Computed values

* ordered CdS0.5Se0.5 [#166]: DFT (PBEsol) V/N 21 Å³ per atom
* Co2GeV [#225], at 8 GPa: DFT (PBEsol) V/N 11 Å³ per atom
* O3-lithium cobalt oxide, (11-20) biaxial strain, ε = -0.5%: DFT (PBEsol) V/N 8 Å³ per atom [expt.: unstrained LiCoO2 (R-3m): volume = 8.04 Å³/atom (298 K, diffraction)]
* O8SiTiZr2 [#65]: DFT (r2SCAN) V/N 11 Å³ per atom
* cubic perovskite Cl3CsHg: PET-OMat-S (machine-learned potential) V/N 31 Å³ per atom [expt.: volume = 32.20 Å³/atom (diffraction)]
* AlBi2Tl [#123]: PET-OMAD-S (machine-learned potential) V/N 27 Å³ per atom
* FeP2S6V [#5]: rVV10 V/N 19 Å³ per atom
* silver zinc tin sulfide (Ag2ZnSnS4) [#82]: DFT (r2SCAN) V/N 23 Å³ per atom
* AgCuPdIn [F-43m]: DFT (PBEsol) V/N 16 Å³ per atom
* HfMoSi6Ta [#3], (100) biaxial strain, ε = +2.4%: SevenNet-0 (machine-learned potential) V/N 15 Å³ per atom
* GeO8SiSn2 [#47]: DFT (r2SCAN) V/N 10 Å³ per atom
* ordered WS0.5Se1.5 [#187], -3% [11-20] uniaxial strain: DFT (LDA) V/N 18 Å³ per atom
* hcp zinc [#194], at 8 GPa: vdW-DF-cx V/N 13 Å³ per atom [expt.: Zn (P63/mmc) at ambient pressure: volume = 15.21 Å³/atom (diffraction)]
* C2N3Ti5 [#139], +1.5% [001] uniaxial strain: GFN1-xTB (tight binding) V/N 10 Å³ per atom
* N2TaW [#156], (0001) biaxial strain, ε = +3%: DFT (PBE) V/N 13 Å³ per atom
* aluminum antimonide (AlSb) [#63], +3% [010] uniaxial strain: PET-OMat-S (machine-learned potential) V/N 25 Å³ per atom [expt.: unstrained AlSb (F-43m): volume = 28.86 Å³/atom (diffraction)]